DFT results

Formula, Space group, Case, Method, Remark, Result, measured
SrZrSeO6, P312, on the lattice of SrZrTeO6, AM05, -, computed band gap 1.76 eV, -
Ba2SrIn2As4, C2/m, -, PBEsol, -, energy of formation -0.85 eV per atom, -
In4AsSb3, I-42m, -, HSE06, -, energy of formation -0.25 eV per atom, -
Ba₃MgC₄N₈, R3̄m, -, PET-OMAD-S (machine-learned potential), doubtful: the cell and its end members may not have kept one structure, energy of mixing from MgCN2 and BaCN2 in the R-3m structure 67.78 meV/atom, -
ordered InTe₀.₂₅Se₀.₅S₀.₂₅, Cm, -, rVV10, -, volume 31.5 Å³ per atom, -
defect chalcopyrite CdIn2Te4, I-4, at 4 GPa, PBEsol, -, volume 30.9 Å³ per atom, CdIn2Te4 (I-4) at ambient pressure: volume = 34.10 Å³/atom (diffraction)
MgCdSe2, P-4m2, +1.5% biaxial strain in the (100) plane, r2SCAN, -, static permittivity 8.3, -
MgHgBeS3, Imm2, -, LDA, -, mean electron mass 0.20 electron masses, -
ordered InSe₀.₇₅S₀.₂₅, R3m, "+1% [112̄0] uniaxial strain, lateral dimensions fixed", RS-DDH, -, computed smallest direct gap 1.220 eV, -
γ-GaSe, R3m, -2% [11̄00] uniaxial strain, DD-r2SCANH, -, computed band gap 2.31 eV, unstrained GaSe (R3m): band gap = 2.1 eV (Photoluminescence)
intermetallic Pd₄AuSn, C2/m, -, r2SCAN, -, density of states within about 0.2 eV of the Fermi level 0.378 states/eV per atom, -
niobium tungsten silicide (Nb₂WSi₆), C222, cell parameters taken from V₂WSi₆, r2SCAN, -, density of states within about 0.2 eV of the Fermi level 0.285 states/eV per atom, -
SrOCl, C2/m, -, DD-r2SCANH, -, computed smallest direct gap 6.916 eV, -
ordered Rb₁.₂₅Li₀.₇₅O, P4̄3m, -, MACE-MPA-0 (machine-learned potential), -, highest zone-centre vibration of the computed cell 348.4 cm⁻¹, -
InGa2AlN2As2, Pm, -, BEEF-vdW, -, density of states within about 0.2 eV of the Fermi level 0.144 states/eV per atom, -
Ga2AlPAs2, I-4m2, -, PBEsol, -, elastic constant C13 54.48 GPa; elastic constant C33 117.1 GPa; elastic constant C44 56.44 GPa; Poisson's ratio (Hill average) 0.252; Vickers hardness (empirical estimate) 6.737 GPa; longitudinal speed of sound in a polycrystal 5.535 km/s, -
K₂SCl₄Br₂, I4/m, -, r2SCAN, -, mean electronic relative permittivity 3.831; long-wavelength refractive index (mean over directions) 1.957, -
barium nickel bismuth oxide (BaNiBiO₆), P312, -, HSE06, "doubtful: the run may have ended in a false, metastable or unconverged electronic or spin state", density of states within about 0.2 eV of the Fermi level 0.341 states/eV per atom, -
intermetallic LaNi₄Zn₂, I4/mmm, -, HSE06, doubtful: it includes the strain energy of another functional's geometry, energy of formation -0.21 eV per atom, -
full-Heusler MnCo₂Al, -, +0.8% isotropic strain within the (001) plane, WC, -, density of states within about 0.2 eV of the Fermi level 0.549 states/eV per atom; mean Fermi velocity 1.616 10⁵ m/s; spin polarisation near the Fermi level 81.53 %; largest spin moment on one atom 2.585 μB, -
barium copper aluminum sulfide (BaCu₂AlS₄), I4̄2m, -, vdW-DF2, -, density of states within about 0.2 eV of the Fermi level 0.535 states/eV per atom, -
ordered Mg₀.₂Hg₀.₈S₀.₂Te₀.₈, I4̄m2, +1.5% isotropic strain within the (001) plane, r2SCAN, -, "energy relative to the unstrained cell 1.725 meV/atom; mean in-plane stress, positive in tension 0.550 GPa", -
3R-InSe, -, +3% [11̄00] uniaxial strain, r2SCAN+D3(BJ), -, volume 29.9 Å³ per atom, -
AgPbTeF, P4/nmm, at a pressure of 1.5 GPa, mBJ, -, computed band gap 1.54 eV, -
CdBe₃S₃Se, Pmm2, -, PBEsol+D3(BJ)-ATM, -, energy of formation -0.90 eV per atom, -
barium telluride (BaTe₃), P4̄2₁m, -, HSEsol+SOC, -, computed band gap 1.04 eV, -
scandium vanadium phosphide (Sc₃VP₄), P3m1, -, HSE06, -, lowest optical phonon at the zone centre (negative if imaginary) 123.2 cm⁻¹, -
In₄P₃N, R3m, -, HSE06, -, computed band gap 0.00 eV, -
strontium tin lead telluride (SrSnPbTe₃), Imm2, cell parameters taken from CaSnPbTe₃, SCAN+rVV10, -, computed band gap 0.88 eV, -
Ag₂CdSiS₄, I4̄2m, -, PET-OMat-S (machine-learned potential), -, shear modulus (Hill average) 17.56 GPa; Young's modulus (Hill average) 47.77 GPa; elastic constant C11 72.02 GPa; elastic constant C12 49.08 GPa; elastic constant C13 49.11 GPa; elastic constant C33 74.71 GPa, -
copper tungsten arsenide (Cu₃WAs₂), P4̄m2, -, PET-OMat-S (machine-learned potential), -, energy of formation 0.13 eV per atom, -
WMo, Cmmm, on the lattice of TaMo, LDA, -, density of states within about 0.2 eV of the Fermi level 0.562 states/eV per atom; mean Fermi velocity 7.463 10⁵ m/s, -